Calculated properties

Calculations on triclinic In₅SnAsP₂Te (P1, no. 1) with r²SCAN yield a volume per atom of 30.2 Å³/atom.
With MACE-MPA-0 (machine-learned potential), we obtain for monoclinic Sn₃Si₃C₄Ge₂ (Cm, no. 8) a volume per atom of 16.7 Å³/atom.
With PET-OMat-S (machine-learned potential), we obtain for TaCuGa2 (P4/mmm) a volume per atom of 15.0 Å³/atom.
Calculations on orthorhombic Bi₂TeO₆ (Cmce, no. 64) with MACE-MPA-0+D3(BJ) (machine-learned potential) yield a volume per atom of 13.8 Å³/atom.
With GGA-PBEsol, we obtain for Si2CGe (Cm) (-1.5% biaxial strain in the (001) plane) a volume per atom of 14.7 Å³/atom.
With r²SCAN, we obtain for D022 VPt₃ (+1.5% biaxial strain in the (100) plane) a volume per atom of 15.0 Å³/atom. As measured, unstrained VPt3 (I4/mmm) has a volume of 14.36 Å³/atom (diffraction).
With MACE-MPA-0 (machine-learned potential), we obtain for orthorhombic barium zirconium titanium oxide (Ba₃ZrTi₂O₉) (Pmm2, no. 25) (+2% biaxial strain in the (010) plane) a volume per atom of 14.6 Å³/atom.
With r²SCAN+SOC, we obtain for hexagonal Ti₂Sn intermetallic (P6₃/mmc, no. 194) a volume per atom of 18.1 Å³/atom. In the lab, it shows a volume of 17.81 Å³/atom (diffraction).
With MACE-MPA-0 (machine-learned potential), we obtain for Sc2CuInO5 (P3m1) (remark: doubtful: it relaxed to a cell whose proportions differ from the given one's by over 8%) a volume per atom of 13.9 Å³/atom.
With MACE-MPA-0 (machine-learned potential), we obtain for Cr2Ga (I4/mcm) a volume per atom of 13.4 Å³/atom.
With GGA-PBEsol, we obtain for Pd3Sn7 (Im-3m) a volume per atom of 22.1 Å³/atom.
Calculations on trigonal TiPt₂S₅Se (P3m1, no. 156) (+1% biaxial strain in the (0001) plane) with rev-vdW-DF2 yield a volume per atom of 19.2 Å³/atom.